DFT results

formula & space group & functional & calculated electronic band gap [eV] & measured \\
\hline
Bi8SiF6 & I4mm & hybrid DFT (HSE06) & 0.29 & - \\
ordered NaIn0.5Al0.5Sn2 & Cc & hybrid DFT (HSE06) & 0.74 & - \\
TlTaS3 & Pnma & hybrid DFT (HSE06) & 0.92 & band gap 0.78 eV (chain structure of edge-sharing double octahedra, powder, optical measurement) \\
GaAl2Si4As3 & R3m & TASK & 1.20 & - \\
Tl3AsS4 & I-43m & DD-r²SCANH with spin-orbit coupling & 1.91 & Tl3AsS4 (Pnma): band gap 1.8 eV \\
defect chalcopyrite ZnAl2Te4 & - & G0W0 with spin-orbit coupling & 2.74 & - \\
SrCdHf2N4 & R-3m & hybrid DFT (HSE06) & 1.77 & - \\
ZnGaAsS & R3m & an optimally tuned hybrid with spin-orbit coupling & 2.03 & - \\
Rb2AgSbTe4 & I-42m & hybrid DFT (HSE06) & 1.02 & - \\
Al4GeSiAs4 & R3m & hybrid DFT (HSE06) & 1.67 & - \\
LaOI & Imm2 & r²SCAN+rVV10 & 3.60 & LaOI (P4/nmm): optical gap 4.82 eV (powder, diffuse reflectance edge) \\
ordered SrHf0.5Zr0.5N2 & R-3m & hybrid DFT (HSE06) & 1.17 & - \\
Ti4SiN3 & P-3m1 & DFT (r2SCAN) & 0.00 & - \\
PbS2 & P-3m1 & hybrid DFT (HSE06) & 0.88 & - \\
PtSnSe4 & P-3m1 & HSE06+D3 & 0.07 & - \\
VF4 & Pmna & r²SCAN+U+rVV10 & 2.06 & - \\
CuMg2ScTe4 & I-42m & DD-r²SCANH with spin-orbit coupling & 2.76 & - \\
TiSeS & P-3m1 & r²SCAN+rVV10 & 0.10 & - \\
Hf(TeO3)2 & Pa-3 & G0W0 with spin-orbit coupling & 5.68 & - \\
CsPbSb & P3m1 & hybrid DFT (HSE06) & 0.72 & - \\
Hf3Ru3GeAs2 & P-62m & DFT (r2SCAN) & 0.00 & - \\
Ca2PtO4 & Pbam & hybrid DFT (HSE06) & 2.81 & - \\
Os4GaSi3 & P4/mmm & DFT (PBEsol) & 0.00 & - \\
Y2CF2 & P63mc & hybrid DFT (HSE06) & 1.82 & - \\
Ge5Se2 & Cmmm & hybrid DFT (HSE06) & 0.00 & - \\
CuCd2InSe4 & I-42m & hybrid DFT (HSE06) & 1.04 & CuCd2InSe4 (alloy, F-43m): band gap 1.05 eV \\
La6Cu7ScO14 & R-3 & hybrid DFT (HSE06) & 3.74 & - \\
Hf2TiSnC2 & P6_3/mmc & hybrid DFT (HSE06) & 0.00 & - \\
AlSb & P-42_1m & hybrid DFT (HSE06) & 1.23 & AlSb (F-43m): band gap 1.6 eV \\
BiMnSbO6 & P312 & hybrid DFT (HSE06) & 2.43 & - \\
L12 MnPd3 & Pm-3m & DFT (r2SCAN) & 0.00 & - \\
SiTe4 & P-4 & hybrid DFT (HSE06) & 0.41 & - \\